Simulation summary

Zr3Nb3Ir2 in Pmm2, No. 25 / PBEsol / calculated VBM–CBM gap: 0.00 eV
chromia in Immm, No. 71, magnetic ordering: 120° spiral / HISS / calculated VBM–CBM gap: 4.87 eV [experiment: Cr2O3 (R-3c): band gap = 3.4 eV]
TaNb4Ru5 in P2/m, at 2.5 GPa / LDA / calculated VBM–CBM gap: 0.00 eV
MnMoAs2 in Pmn21, No. 31, ↑↓↑↓ spin order / HSE06 / calculated VBM–CBM gap: 0.00 eV
NaHg2GaS4 in C2, No. 5 / HSE12s / calculated VBM–CBM gap: 1.99 eV
C16H6N4O4 in P21, No. 4, at 1.5 gigapascals / r2SCAN+D3(BJ) / calculated VBM–CBM gap: 1.34 eV
Ba2AlBiO6 in I4/mmm, on the lattice of Sr2AlBiO6 / HSE06 (remark: doubtful: two programs disagree under PBEsol) / calculated VBM–CBM gap: 2.02 eV
Sr4Hg3Ga in Pmm2, No. 25 / HSE06 / calculated VBM–CBM gap: 0.00 eV
YIr2In in P63/mmc / SCAN / calculated VBM–CBM gap: 0.00 eV
zinc titanium nitride in I41/amd, No. 141 / TM / calculated VBM–CBM gap: 0.00 eV
wurtzite manganese selenide / HSE06 (remark: not the ground state) / calculated VBM–CBM gap: 1.73 eV [experiment: MnSe (P63mc): band gap = 3.5 eV (nanostructure, optical gap)]
hexagonal boron nitride / HSE06@PBE / calculated VBM–CBM gap: 4.82 eV [experiment: band gap = 5.97 eV (h-BN, approximate)]
In3SiCP2N in Pm, No. 6 / HSE06 / calculated VBM–CBM gap: 0.60 eV
ScTi2AlO6 in R3 / r²SCAN / calculated VBM–CBM gap: 0.00 eV
ordered Mg0.5Cd0.25Zn0.25O in Pm, No. 6, +1.6% [100] uniaxial strain / GW (G0W0@PBE) / calculated VBM–CBM gap: 2.79 eV
Ba2PbSi2O7 in I4/mmm, No. 139, at 10 gigapascals / HSE06 / calculated VBM–CBM gap: 3.65 eV